Computed values

Q: What does HSE06 give for ScMo5 [Cmmm, #65]?
A: The formation energy is 0.05 eV per atom.

Task: estimate the rSCAN result for AlB3Sb3As [Pm, #6] (remark: doubtful: it includes the strain energy of another functional's geometry).
Answer: formation energy 0.28 eV per atom

Q: What does SevenNet-l3i5 (machine-learned potential) give for Sr3OSe2 [P-3m1, #164]?
A: The formation energy is -2.15 eV per atom.

Q: What does PBEsol+D3(BJ) give for magnesium dibromide [R-3m, #166]?
A: The formation energy is -1.80 eV per atom.
As measured, MgBr2 (P-3m1) has a formation enthalpy of -524.2 kJ/mol (powder, 298 K, solution calorimetry).

Q: What does r²SCAN+SOC give for YRhPtPd [Pmmm]?
A: The formation energy is -0.78 eV per atom.

Task: estimate the HSE06 result for TiSiC2 [Pmc21, #26] (remark: doubtful: it includes the strain energy of another functional's geometry).
Answer: formation energy -0.22 eV per atom

Task: estimate the r2SCAN result for La3In2 [I4/mmm, #139] (remark: doubtful: it relaxed to a cell whose proportions differ from the given one's by over 8%).
Answer: formation energy -0.48 eV per atom

Task: estimate the PET-OMAD-S+D3(BJ) (machine-learned potential) result for SnS2 [Fd-3m].
Answer: formation energy -0.59 eV per atom
Experimentally, SnS2 (hexagonal, P-3m1) has a formation enthalpy of -153.6 kJ/mol (298.15 K).

Task: estimate the LDA result for Pb2CGe [P-4m2, #115] (remark: doubtful: it includes the strain energy of another functional's geometry).
Answer: formation energy 1.00 eV per atom

Task: estimate the r2SCAN result for In3GaAsP3 [R3m].
Answer: formation energy -0.37 eV per atom

Q: What does HSE06 give for Sn2Pb2CGe3 [Pmm2, #25]?
A: The formation energy is 0.56 eV per atom.

Task: estimate the r2SCAN result for Ti4AgAl3 [Pmmm].
Answer: formation energy -0.31 eV per atom

Q: What does HSE06 give for ordered Al0.5In0.5Ni [P63/mmc, #194] (remark: doubtful: it includes the strain energy of another functional's geometry)?
A: The formation energy is -0.41 eV per atom.

Q: What does MACE-MPA-0 (machine-learned potential) give for YMn2Cu [R3m, #160]?
A: The formation energy is -0.02 eV per atom.

Q: What does r2SCAN give for SnGe2SiO8 [C2/m, #12]?
A: The formation energy is -2.08 eV per atom.

Q: What does PBEsol give for KNa2Sb [Fm-3m, #225]?
A: The formation energy is -0.44 eV per atom.